{"compound": "Ti2HfSc3P6", "space_group": "C2/m", "method": "HSE", "calculated VBM–CBM gap [eV]": 0.0}
{"compound": "CuBiS2", "space_group": "Pnma", "system": "-0.8% uniaxial strain along [001]", "method": "r²SCAN", "lattice constant a [Å]": 6.235, "lattice constant b [Å]": 3.925, "unit cell dimension c [Å]": 14.34, "ρ_calc [g/cc]": 6.370, "⟨d_NN⟩ [Å]": 2.367, "shortest Bi–neighbor distance in the first coordination shell [Å]": 2.569, "experiment": "CuBiS2 (Pnma): a = 6.134, b = 3.911, c = 14.548 Å (diffraction, on the paper's own axes); unstrained CuBiS2 (emplectite, Pnma): density 6.38 g/cm³ (298 K, specific gravity)"}
{"compound": "In2GaTe3", "space_group": "P-3m1", "system": "-1% biaxial strain in the (0001) plane", "method": "r²SCAN", "300 K lattice-scattering resistivity in the basal plane [μΩ·cm]": 32.47, "phonon-limited electrical resistivity ρ_c at 300 K [μΩ·cm]": 30.63, "λ_ep": 0.725, "electron MFP at 300 K [nm]": 5.076}
{"compound": "L12 Pd3Pt", "space_group": "Pm-3m", "system": "-3% (001) biaxial strain", "method": "GGA-PBEsol", "average volume per atom [Å^3/atom]": 14}